Simulation summary

When HfTiIr2Si4 in Pm is calculated with DFT (PBE) (remark: doubtful: it includes the strain energy of another functional's geometry), the energy of formation is -0.49 eV per atom.
We ran revPBE+D3(BJ) on Al3Ga4As7 in R3m (remark: doubtful: it includes the strain energy of another functional's geometry) and found that its energy of formation is -0.30 eV per atom.
When PtFeCo3Ni3 in P4mm is calculated with PET-OMat-S (machine-learned potential), the shear modulus (Hill average) is 84.55 GPa, the Young's modulus (Hill average) is 220.3 GPa, the elastic constant C11 is 251.7 GPa, the elastic constant C12 is 164.6 GPa, the elastic constant C13 is 147.6 GPa and the elastic constant C33 is 256.4 GPa.
When MgH2 (magnesium hydride) in Imma (initial space group C2/m) is calculated with DFT (PBEsol), the calculated band gap is 2.95 eV.
We ran DFT (PBE) on ordered GaSe0.5S0.5 in Pmn2_1 and found that its energy of formation is -0.55 eV per atom.
When NbTiCN in P3m1 is calculated with DFT (PBE), the calculated band gap is 0.00 eV.
When Li2BiNbO6 in R-3 ((0001) plane strained biaxially by +0.5%) is calculated with PET-MAD-S 1.6 (machine-learned potential), the volume is 11.2 Å³ per atom.
When TiTaC2 in R-3m ((0001) biaxial strain, ε∥ = +1%, ε⊥ = 0) is calculated with r2SCAN meta-GGA, the calculated band gap is 0.00 eV.
When Ti4CN3 in Cmmm ((100) plane strained biaxially by +0.5%) is calculated with SevenNet-l3i5 (machine-learned potential), the volume is 9.8 Å³ per atom.
As measured, CdTe (zincblende, F-43m) has a bulk modulus of 42 GPa. When hexagonal cadmium telluride is calculated with DFT (PBE), the bulk modulus is 35 GPa.
When GeSi2N4 in Pm (at 1.5 gigapascals) is calculated with DFT (PBEsol), the longest distance from Si to its first shell of neighbours is 1.769 Å and the change in volume is -0.660 %.
We ran Stillinger-Weber (force field) on ordered CdS0.5Te0.5 in P3m1 ((0001) plane strained biaxially by +2%) and found that its volume is 29.9 Å³ per atom.
We ran r2SCAN meta-GGA on HfTiTaN3 in P-3m1 (P-3m1 order with 33% unlike pairs) and found that its calculated band gap is 0.00 eV.
We ran MEAM (force field) on TiAl (titanium aluminide) in P4/nmm (-1% axial strain in the [100] direction) and found that its energy relative to the unstrained cell is 0.749 meV/atom and its uniaxial stress, positive in tension is -1.442 GPa.
When NiBi2PbO6 in R3 is calculated with MACE-MPA-0 (machine-learned potential), the bulk modulus is 96 GPa.
When LaSb2 (lanthanum diantimonide) in Cmcm ((001) plane strained biaxially by -0.5%) is calculated with DFT (PBEsol), the longest distance from La to its first shell of neighbours is 3.632 Å and the strain normal to the (001) plane is 0.475 %.
We ran PBE+D3(BJ) on B4N3As in Pmm2 ((100) biaxial strain, ε∥ = +1%, ε⊥ = 0) and found that its density of states within about 0.2 eV of the Fermi level is 0.050 states/eV per atom.
When CaBe2Ge2-type ThNi2P2 ((100) plane strained biaxially by +1.5%) is calculated with r2SCAN meta-GGA, the density of states within about 0.2 eV of the Fermi level is 0.416 states/eV per atom, the energy relative to the unstrained cell is 5.031 meV/atom and the mean in-plane stress, positive in tension is 3.519 GPa.
When ordered Zn0.5Cd0.5 in Fd-3m is calculated with DFT (PBEsol), the density of states within about 0.2 eV of the Fermi level is 0.359 states/eV per atom and the mean Fermi velocity is 15.43 10⁵ m/s.
Measurements on TiCu (P4/mmm) find a volume of 14.08 Å³/atom (diffraction). When B2 TiCu in Pm-3m is calculated with r2SCAN+rVV10, the volume is 14.3 Å³ per atom.
We ran DFT (PBE) on α-NaAlO2 in R-3m (+1% uniaxial strain along [1-100], other dimensions held) and found that its energy relative to the unstrained cell is 0.817 meV/atom and its uniaxial stress, positive in tension is 3.009 GPa.
When FeNiBP in Pm is calculated with DFT (PBEsol), the density of states within about 0.2 eV of the Fermi level is 0.590 states/eV per atom.
We ran PET-MAD-S 1.6 (machine-learned potential) on half-Heusler zirconium nickel tin in F-43m ((001) plane strained biaxially by +1%) and found that its lowest optical phonon at the zone centre (negative if imaginary) is 186.4 cm⁻¹.
When KTlAl2F8 in Cmmm is calculated with DFT (PBEsol), the mean electron mass is 0.74 electron masses.
Experiment gives NbRu (Pm-3m) a volume of 16.14 Å³/atom (diffraction). We ran RPBE on B2 NbRu in Pm-3m and found that its volume is 16.2 Å³ per atom.
We ran RPBE on InTiAs2 in P3m1 and found that its volume is 27.9 Å³ per atom.
We ran GFN1-xTB (tight binding) on Ti4C3N in Pm-3m (-1.5% axial strain in the [001] direction) and found that its energy relative to the unstrained cell is 2.400 meV/atom and its uniaxial stress, positive in tension is -5.636 GPa.
When Ag2HCl in R-3m is calculated with r2SCAN meta-GGA, the calculated band gap is 0.71 eV.
We ran MACE-MPA-0 (machine-learned potential) on Co3Pt2Ni3 in P4mm (remark: without LO-TO splitting) and found that its top optical phonon is 221 cm⁻¹.
We ran DFT (PBE) on SnZnSeTe in P3m1 and found that its volume is 33.9 Å³ per atom.
When InGa3Se2S2 in P3m1 is calculated with HSEsol, the calculated band gap is 1.72 eV.
We ran DFT (PBEsol) on FeCoB2 in P2_1/m ((100) biaxial strain, ε∥ = -3%, ε⊥ = 0) and found that its calculated band gap is 0.00 eV.